{"compound": "CoMo3", "space_group": "Pm-3n, No. 223", "system": "lattice fixed to that of Mo3Al", "method": "MACE-MPA-0 (machine-learned potential)", "lowest zone-centre optic mode frequency (negative when imaginary) [cm⁻¹]": 92.72}
{"compound": "Ga2Al3As5", "space_group": "Cm", "system": "-1.6% uniaxial strain along [100]", "method": "HSE06 hybrid DFT", "theoretical band gap [eV]": 1.94}
{"compound": "SnCdCa2N", "space_group": "P4/mmm, No. 123", "method": "r2SCAN meta-GGA", "near-Fermi-level density of states (DOS, window half-width ≈ 0.2 eV) [states/eV per atom]": 0.546, "polarization-averaged intraband plasma energy [eV]": 4.552, "basal-plane Drude plasma energy ħω_p [eV]": 4.564, "bare c-axis plasma frequency ω_p,c [eV]": 4.529, "ρ × λ (directional average) [10⁻¹⁶ Ω m²]": 13.55, "in-plane ρλ product [10⁻¹⁶ Ω m²]": 13.97}
{"compound": "nitrogen(IV) oxide", "space_group": "Im-3, No. 204", "system": "pressurized to 3 GPa", "method": "rVV10", "volume per atom [Å³/atom]": 11.2, "lab value": "NO2 (Im-3) at ambient pressure: volume 12.94 Å³/atom (100 K, diffraction)"}
{"compound": "Nb2Mg2Se7", "space_group": "C2/m, No. 12", "method": "HSE06 hybrid DFT", "lowest zone-centre optic mode frequency (negative when imaginary) [cm⁻¹]": -134.1}
{"compound": "zinc-blende ZnTe", "system": "under +3% shear between [001] and [110]", "method": "HSE06 hybrid DFT", "theoretical direct band gap [eV]": 2.126, "lab value": "unstrained ZnTe (F-43m): band gap 2.26 eV (bulk)"}
{"compound": "AlGaCu", "space_group": "P4/nmm, No. 129", "method": "r2SCAN+SOC", "near-Fermi-level density of states (DOS, window half-width ≈ 0.2 eV) [states/eV per atom]": 0.266}
{"compound": "W2MoNi", "space_group": "P4/mmm", "method": "revTPSS", "volume per atom [Å³/atom]": 14.2}
{"compound": "Rb4HIBr2", "space_group": "P2/m", "method": "SCAN+rVV10", "volume per atom [Å³/atom]": 40.3}
{"compound": "PdS2Cl2", "space_group": "C2/m, No. 12", "method": "r2SCAN+D3(BJ)", "length of lattice vector a [Å]": 13.34, "cell parameter along the b axis [Å]": 3.610, "unit-cell parameter c [Å]": 4.344, "mass density [g/cm³]": 3.877, "avg. NN distance r_NN [Å]": 2.203, "average distance between Pd and its 6 nearest neighbours [Å]": 2.384}
{"compound": "MgNi2FeN", "space_group": "P4/mmm, No. 123", "method": "DFT (PBEsol)", "volume per atom [Å³/atom]": 10.6}
{"compound": "CuAu", "space_group": "I41/amd, No. 141", "method": "EAM (force field)", "volume per atom [Å³/atom]": 14.1, "lab value": "CuAu (P4/mmm): volume 14.39 Å³/atom (diffraction)"}
{"compound": "Na3TeF", "space_group": "Pm-3m, No. 221", "system": "-1.6% biaxial strain parallel to (001)", "method": "WC", "remark": "without LO-TO splitting", "highest Γ-point phonon frequency [cm⁻¹]": 284}
{"compound": "Al9PtMoW", "space_group": "P312, No. 149", "method": "PBEsol+DMFT", "largest persistent d-electron local moment in the paramagnet [Bohr magnetons]": 0.169, "instantaneous d-shell moment (maximum over sites) [Bohr magnetons]": 1.775, "ratio of the quasiparticle effective mass to the band mass": 1.063}
{"compound": "TaYN2O", "space_group": "Ima2, No. 46", "method": "r2SCAN meta-GGA", "ΔE_f [eV per atom]": -2.18}
{"compound": "AgPd4Sr", "space_group": "F-43m, No. 216", "method": "BLYP", "ΔE_f [eV per atom]": -0.43}